First-principles data

## Mo4Rh [R-3m]
PBEsol results
computed E_gap: 0.00 eV
lab value: Mo0.8Rh0.2 (alloy): band gap = 0 eV (a metal, no gap)

## Nb4N5 [I4/m, No. 87], (001) biaxial strain, ε∥ = +1.6%, ε⊥ = 0
LAK results
computed E_gap: 0.00 eV

## tetragonal barium molybdate, -0.75% (001) biaxial strain
vdW-DF results
computed E_gap: 3.79 eV
lab value: unstrained BaMoO4 (scheelite, I41/a): optical gap = 4.5 eV (powder, ball-milled 5 h at 500 rpm, crystallite size 24 nm, UV-Vis absorption)

## B1 scandium monosulfide, uniaxial strain ε = +3.6% along [110]
PBEsol results
computed E_gap: 0.00 eV
lab value: unstrained ScS (Fm-3m): band gap = 0 eV (metallic, no gap)

## ZnLa3Mg2 [Cmmm, No. 65]
HISS results
computed E_gap: 0.00 eV

## AuBa2Sb [Fm-3m, No. 225]
HSE06 results
computed E_gap: 1.01 eV

## RuPSe [P2_1/c, No. 14], pressurized to 12 GPa
optPBE-vdW results
computed E_gap: 0.30 eV

## SnHgCuNaSe4 [I-4, No. 82], (110) biaxial strain, ε∥ = +2.4%, ε⊥ = 0
vdW-DF-C09 results
computed E_gap: 0.00 eV

## AlFe6Ge [P4/mmm, No. 123]
HISS results
remark: doubtful: it relaxed to a cell whose proportions differ from the given one's by over 8%
computed E_gap: 0.00 eV

## Sb4Se3 [Pnma], at 0.5 GPa
vdW-DF-cx results
computed E_gap: 1.00 eV

## YLaLiC3O9F [P3m1, No. 156]
HSE06 results
computed E_gap: 5.93 eV

## Al2GaN3 [I4/mmm, No. 139], pressurized to 5 GPa
HSE06 results
computed E_gap: 4.20 eV
lab value: Al2GaN3 (alloy, P63mc): band gap = 4.87 eV (film, optical transmittance and reflectance)

## NiCo3Si4 [R3, No. 146]
PBEsol results
computed E_gap: 0.00 eV

## ordered Hf0.5Zr0.5O2 [Pmmn, No. 59]
HSE06 results
computed E_gap: 5.90 eV

## Ag2SrSe2 [P-3m1, No. 164], in the SrAg2S2 lattice
HSE06 results
computed E_gap: 1.66 eV

## LiAgSc2Se3Te [P1]
PBEsol results
computed E_gap: 1.53 eV

## Al3TaCo2 [Cmmm, No. 65]
LDA results
computed E_gap: 0.00 eV

## PdMn7 [Im-3m, No. 229]
HSEsol results
computed E_gap: 0.00 eV

## PdPtRuTa [Pmmm, No. 47]
HSE06 results
computed E_gap: 0.00 eV

## AlSc2N3 [Immm, No. 71], pressurized to 5 GPa
evGW@r2SCAN results
computed E_gap: 1.88 eV

## SnCa2F8 [C2/m, No. 12], +0.75% shear deformation between [010] and [001]
HSE06 results
computed E_gap: 7.08 eV

## La2AlSn [Amm2]
TPSS results
computed E_gap: 0.00 eV

## Ni2LaPC [Cmcm, No. 63], in the LaNi2PN lattice
r2SCAN results
computed E_gap: 0.00 eV

## IrNi2Co9 [P-62m, No. 189]
HSE06 results
computed E_gap: 0.00 eV

## Ca3SiO [Imma, No. 74], (001) biaxial strain, ε∥ = +2%, ε⊥ = 0
SCAN0 results
computed E_gap: 1.33 eV
lab value: unstrained Ca3SiO (Imma): band gap = 0.87 eV (powder, diffuse reflectance)

## NiTaSi [F-43m, No. 216]
LAK results
computed E_gap: 0.00 eV

## AgKO2 [C2/c, No. 15], +1.5% (001) biaxial strain
HSE06 results
computed E_gap: 2.88 eV

## SnGa2Mg4Ba [P4/mmm, No. 123]
HSE06 results
computed E_gap: 0.00 eV

## GaAlAsSb [Cc, No. 9]
LDA results
computed E_gap: 0.72 eV

## AlBP2 [R3m]
HSE06 results
computed E_gap: 1.34 eV

## AlIn4As4Sb [R3m, No. 160]
MGGAC results
computed E_gap: 1.11 eV

## HfGe2TiO8 [Cmmm]
DD-PBE0 results
computed E_gap: 3.22 eV